First-principles data

Calculations on Y6PbGe3Si4 (P1) (-4.5% biaxial strain in the (001) plane) with r²SCAN yield an a-axis length of 5.547 angstrom, a cell length b of 7.126 angstrom, a unit-cell parameter c of 8.479 angstrom, a ρ of 6.062 g/cm3, an average nearest-neighbour interatomic distance of 2.585 angstrom and a shortest Si–neighbor distance in the first coordination shell of 2.363 angstrom.

With r²SCAN, we obtain for D024 TiPt3 (P63/mmc) (+1% biaxial strain in the (10-10) plane) an a-axis length of 5.536 angstrom, a unit-cell parameter c of 9.138 angstrom, a ρ of 17.18 g/cm3, an average nearest-neighbour interatomic distance of 2.766 angstrom, a shortest Ti–neighbor distance in the first coordination shell of 2.768 angstrom and a longest Ti bond length in the first coordination shell of 2.806 angstrom. When unstrained TiPt3 (D0_24, P63/mmc) is measured, a = 5.52, c = 9.019 Å.

With r²SCAN, we obtain for Fe₃Pt₂Ni₃ (P4̄m2, #115) an a-axis length of 3.675 angstrom, a unit-cell parameter c of 7.393 angstrom, a ρ of 12.20 g/cm3 and an average nearest-neighbour interatomic distance of 2.582 angstrom.

Calculations on NbMo₂Pt₂Al₄ (C222, #21) (pressure: 4 GPa) with r²SCAN yield an a-axis length of 4.718 angstrom, a cell length b of 8.425 angstrom, a unit-cell parameter c of 6.896 angstrom, a ρ of 9.485 g/cm3, an average nearest-neighbour interatomic distance of 2.621 angstrom and a mean distance d_avg of the 10 nearest atoms from the Mo site of 2.724 angstrom.

With HSE06+D3, we obtain for TiZr₃S₄Se₄ (P3m1, #156) an a-axis length of 7.314 angstrom, a unit-cell parameter c of 6.111 angstrom, a ρ of 4.491 g/cm3, an average nearest-neighbour interatomic distance of 2.527 angstrom, a shortest S–neighbor distance in the first coordination shell of 2.452 angstrom and a longest S bond length in the first coordination shell of 2.540 angstrom.

Calculations on Hf₃PtSe₈ (P1, #1) (-2% biaxial strain parallel to (001)) with HSE06+D3 yield an a-axis length of 7.189 angstrom, a cell length b of 7.208 angstrom, a unit-cell parameter c of 11.69 angstrom, a ρ of 7.869 g/cm3, an average nearest-neighbour interatomic distance of 2.571 angstrom and a shortest Se–neighbor distance in the first coordination shell of 2.509 angstrom.

Calculations on Mn₂PtNi₆ (C2/m, #12) with r²SCAN yield an a-axis length of 8.067 angstrom, a cell length b of 3.646 angstrom, a unit-cell parameter c of 7.639 angstrom, a ρ of 10.24 g/cm3, an average nearest-neighbour interatomic distance of 2.475 angstrom and a conventional unit cell angle β of 108.5 degrees.

With r2SCAN+D3(BJ), we obtain for C₄H₁₀N₂O₄ (Pccn, #56) (+2% biaxial strain parallel to (010)) an a-axis length of 7.777 angstrom, a cell length b of 8.409 angstrom, a unit-cell parameter c of 10.43 angstrom, a ρ of 1.462 g/cm3, an average nearest-neighbour interatomic distance of 1.120 angstrom and a shortest O–neighbor distance in the first coordination shell of 1.247 angstrom. In experiments on C4H10N2O4 (Pccn), a = 7.782, b = 8.642, c = 10.23 Å (293 K, diffraction, on the paper's own axes).

With r2SCAN+D3(BJ), we obtain for YGaI (P-3m1) an a-axis length of 4.155 angstrom, a unit-cell parameter c of 11.47 angstrom, a ρ of 5.530 g/cm3 and an average nearest-neighbour interatomic distance of 2.847 angstrom. Measurements on YGaI (P-3m1) find a = 4.179, c = 11.434 Å (experimental cell quoted from ICSD 417149).

With GGA-PBEsol, we obtain for Fe₅Pb (P4/mmm, #123) (ferromagnetically ordered) an a-axis length of 3.064 angstrom, a unit-cell parameter c of 8.535 angstrom, a ρ of 10.08 g/cm3 and an average nearest-neighbour interatomic distance of 2.518 angstrom.

With r²SCAN, we obtain for BaSrCaFeO6 (F-43m) an a-axis length of 8.140 angstrom, a ρ of 5.133 g/cm3 and an average nearest-neighbour interatomic distance of 2.084 angstrom.

With r²SCAN, we obtain for Ti2NbSb (Ama2) an a-axis length of 5.237 angstrom, a cell length b of 7.317 angstrom, a unit-cell parameter c of 7.469 angstrom, a ρ of 7.204 g/cm3 and an average nearest-neighbour interatomic distance of 2.682 angstrom.

Calculations on Ti₁₂FeCo₃ (C2/m, #12) (-2% biaxial strain parallel to (001)) with r²SCAN yield an a-axis length of 9.969 angstrom, a cell length b of 8.658 angstrom, a unit-cell parameter c of 5.454 angstrom, a ρ of 5.776 g/cm3, an average nearest-neighbour interatomic distance of 2.501 angstrom and a shortest Fe–neighbor distance in the first coordination shell of 2.464 angstrom.

Calculations on C10H10Cl4N2Pt (C2/m) with rVV10 yield an a-axis length of 10.26 angstrom, a cell length b of 11.64 angstrom, a unit-cell parameter c of 6.691 angstrom, a ρ of 2.624 g/cm3, an average nearest-neighbour interatomic distance of 1.337 angstrom and a conventional unit cell angle β of 128.4 degrees. In the lab, it shows b = 11.695 Å (single crystal, 173 K, single-crystal X-ray diffraction, on the paper's own axes).

Calculations on Sn₅S₇ (P3̄m1, #164) with r2SCAN+rVV10 yield an a-axis length of 3.871 angstrom, a unit-cell parameter c of 21.46 angstrom, a ρ of 4.876 g/cm3, an average nearest-neighbour interatomic distance of 2.665 angstrom, a shortest Sn–neighbor distance in the first coordination shell of 2.609 angstrom and a longest Sn bond length in the first coordination shell of 2.929 angstrom.

With r²SCAN, we obtain for ordered Ge₆.₅Si₀.₅C (Cm, #8) an a-axis length of 25.72 angstrom, a cell length b of 3.812 angstrom, a unit-cell parameter c of 6.594 angstrom, a ρ of 5.287 g/cm3, an average nearest-neighbour interatomic distance of 2.239 angstrom and a conventional unit cell angle β of 104.5 degrees.

Calculations on InAgO (Cmme, #67) (pressure: 2.5 GPa) with r²SCAN yield an a-axis length of 6.895 angstrom, a cell length b of 8.711 angstrom, a unit-cell parameter c of 3.472 angstrom, a ρ of 7.603 g/cm3, an average nearest-neighbour interatomic distance of 2.175 angstrom and a mean distance d_avg of the 2 nearest atoms from the Ag site of 2.151 angstrom.

With HSE, we obtain for Ga₄AlAs₃Sb₂ (Imm2, #44) (pressure: 1 GPa) an a-axis length of 4.129 angstrom, a cell length b of 4.130 angstrom, a unit-cell parameter c of 29.10 angstrom, a ρ of 5.180 g/cm3, an average nearest-neighbour interatomic distance of 2.514 angstrom and a shortest Al–neighbor distance in the first coordination shell of 2.471 angstrom.

With r²SCAN, we obtain for Mg₂Be₂ZnTe₅ (R3m, #160) (pressure: 0.5 GPa) an a-axis length of 3.980 angstrom, a unit-cell parameter c of 49.85 angstrom, a ρ of 5.611 g/cm3, an average nearest-neighbour interatomic distance of 2.785 angstrom, a shortest Mg–neighbor distance in the first coordination shell of 2.901 angstrom and a longest Mg bond length in the first coordination shell of 2.966 angstrom.

Calculations on SO2 (Aea2) (at 1 GPa) with HSE06+D3 yield an a-axis length of 5.918 angstrom, a cell length b of 5.782 angstrom, a unit-cell parameter c of 5.996 angstrom, a ρ of 2.074 g/cm3, an average nearest-neighbour interatomic distance of 1.423 angstrom and a shortest S–neighbor distance in the first coordination shell of 1.423 angstrom. In experiments on SO2 (Aea2), a = 6.07, b = 5.94, c = 6.14 Å (143 K, diffraction, on the paper's own axes). In experiments on SO2 (phase not stated) at ambient pressure, the density is 1.928 g/cm³ (82 K).

Calculations on PuRh₂Si₂ (I4/mmm, #139) with GGA-PBEsol (remark: not the ground state) yield an a-axis length of 3.990 angstrom, a unit-cell parameter c of 10.06 angstrom, a ρ of 10.49 g/cm3, an average nearest-neighbour interatomic distance of 2.519 angstrom, a shortest Si–neighbor distance in the first coordination shell of 2.381 angstrom and a longest Si bond length in the first coordination shell of 2.434 angstrom.

Calculations on TaMn₂Ga (P4/mmm, #123) with GGA-PBEsol yield an a-axis length of 4.070 angstrom, a unit-cell parameter c of 3.151 angstrom, a ρ of 11.47 g/cm3, an average nearest-neighbour interatomic distance of 2.574 angstrom, a shortest Ta–neighbor distance in the first coordination shell of 2.574 angstrom and a longest Ta bond length in the first coordination shell of 3.151 angstrom.

With r²SCAN, we obtain for Ga₅Al₂P₃Sb₄ (R3m, #160) (+2% biaxial strain parallel to (0001)) an a-axis length of 4.225 angstrom, a unit-cell parameter c of 70.43 angstrom, a ρ of 4.495 g/cm3, an average nearest-neighbour interatomic distance of 2.497 angstrom, a shortest Sb–neighbor distance in the first coordination shell of 2.611 angstrom and a longest Sb bond length in the first coordination shell of 2.656 angstrom.

With r²SCAN, we obtain for Zr₃Ti₃N (P1, #1) (pressure: 4.5 GPa) an a-axis length of 4.887 angstrom, a cell length b of 5.176 angstrom, a unit-cell parameter c of 5.441 angstrom, a ρ of 5.861 g/cm3, an average nearest-neighbour interatomic distance of 2.135 angstrom and a shortest Zr–neighbor distance in the first coordination shell of 2.204 angstrom.